compound  symmetry  system  experiment  theory  remark  result
orthorhombic Mo3MnB4  Pmm2  -  -  r2SCAN + SOC  -  orbital magnetic moment of manganese with spins along the a axis 0.025 Bohr magnetons; orbital moment per Mn atom (M ∥ c) 0.021 Bohr magnetons
monoclinic Rb3Ce2CrS6  C2/m  -  -  HSE06 hybrid DFT  -  calculated direct gap E_g^dir 2.49 eV
a-ZrO2  -  Cr_Zr  -  HSE06 hybrid DFT  this method failed its lab check; a learned potential made the glass; the carrier often lies away from the defect  site-to-site standard deviation of the ε(+2/0) transition level relative to the valence band maximum 0.22 eV
SrMgIr2Ga2  P-3m1  -  -  r2SCAN meta-GGA  -  Ir-site V_zz -1.32 ×10²¹ V/m²; η_Q(Ir) 0.00; unsigned quadrupole coupling constant (QCC) of Ir 26.0 MHz; highest nuclear quadrupole resonance frequency of iridium 13.0 MHz
Au3Zn on In2AsP(001)  -  -  -  r2SCAN meta-GGA  -  interfacial energy 0.66 J m-2
monoclinic ordered Mg0.125Zn0.875O  Cm  Zn_i, in the growth that favours it most  -  r2SCAN with HSE06 band edges  further charges may be stable  E_f(q = +1, E_F = E_VBM) 0.75 eV
rhombohedral MgSe  R3m  -  -  r2SCAN and r2SCAN+rVV10  signs depend on the cell's orientation  electrooptic constant r13 -0.05 pm/V; electrooptic constant r51 0.01 pm/V
ScTa2S4  Imm2  -  -  r2SCAN meta-GGA  -  magnetic moment per atom 0.00 μ_B/atom
tetragonal Bi2ZnMnO6  P4mm  -  -  r2SCAN + SOC  -  MCA constant 0.085 MJ/m³; magneto-crystalline anisotropy energy E_MCA 0.068 meV per magnetic atom
orthorhombic CrWO4  Cmmm  -  -  r2SCAN+U  -  Curie temp. 120 K; MFA critical temperature T_c 183 K; Weiss constant θ 128 K; stiffness constant D in the magnon dispersion E = Dq² 52 meV Å²; exchange stiffness constant 1.3 pJ/m
trigonal BiZrIrO6  P-31c  Mössbauer hyperfine parameters of 193Ir  -  r2SCAN meta-GGA  -  electric quadrupole splitting at the iridium nucleus 1.50 mm/s; Ir-site V_zz 9.71 ×10²¹ V/m²; η_Q(Ir) 0.00
trigonal LiPdIrF6  P-31c  -  -  r2SCAN meta-GGA  -  Ir-site V_zz -5.06 ×10²¹ V/m²; η_Q(Ir) 0.00
Sr2NiPt4Sb3  P-4m2  -  -  r2SCAN meta-GGA  -  Ni-site V_zz 1.04 ×10²¹ V/m²; η_Q(Ni) 0.57
I4_1md NbP(001) deposited on R-3m SrCeN2(10-14)  -  -  -  r2SCAN+rVV10 with HSE06 band edges  this method failed a lab check: a barrier's change between two metals on one substrate  φ_Bn 1.46 eV; φ_Bp 0.51 eV
I-Cu2WS4  I-42m  -  band gap = 2.1 eV (powder, diffuse reflectance)  GW (G₀W₀@r2SCAN)  -  calculated band gap 2.54 eV
P-62m Pd2Si(10-10) deposited on Ibam Ba2ZnAs2(010)  -  -  -  r2SCAN+rVV10 with HSE06 band edges  this method failed a lab check: a barrier's change between two metals on one substrate  φ_Bn 0.57 eV; φ_Bp 0.55 eV
triclinic Lu4Hf3O12  P-1  Nb_Hf, site 1a at 0 0 0  -  r2SCAN with HSE06 band edges  -  emission bandwidth at 300 K for hole capture by a center of charge 0 0.69 eV
triclinic CsIrHF6  P1  -  -  r2SCAN meta-GGA  -  Ir-site V_zz -30.0 ×10²¹ V/m²; η_Q(Ir) 0.69
monoclinic GaAl2P3  Cc  v_Al, site 4a at 0.5 0.08 0.5, in the growth that favours it most  -  r2SCAN with HSE06 band edges  further charges may be stable  E_f(q = +3, E_F = E_VBM) 1.51 eV; E_f(q = +2, E_F = E_VBM) 2.09 eV; E_f(q = -1, E_F = E_VBM) 4.73 eV; E_f(q = -2, E_F = E_VBM) 6.11 eV; E_f(q = -3, E_F = E_VBM) 7.82 eV
NiRh4Pt4  I4/mmm  -  -  r2SCAN meta-GGA  -  Rh-site V_zz -0.29 ×10²¹ V/m²
tetragonal Hf2TiAgN  P4/mmm  -  -  r2SCAN meta-GGA  -  Weiss constant θ 19 K
hexagonal Lu3PtAl3Si2  P-62m  -  -  r2SCAN meta-GGA  -  η_Q(Lu) 0.11; Pt-site V_zz -1.84 ×10²¹ V/m²; η_Q(Pt) 0.00
cubic Rb2TbNpO6  Fm-3m  -  -  r2SCAN meta-GGA  4f levels left out  SOC-corrected formation energy -2.892 eV atom⁻¹
orthorhombic Pr3RuCl3  Pnma  -  -  r2SCAN+rVV10  -  ρ × λ (worst axis) 315 ×10⁻¹⁶ Ω m²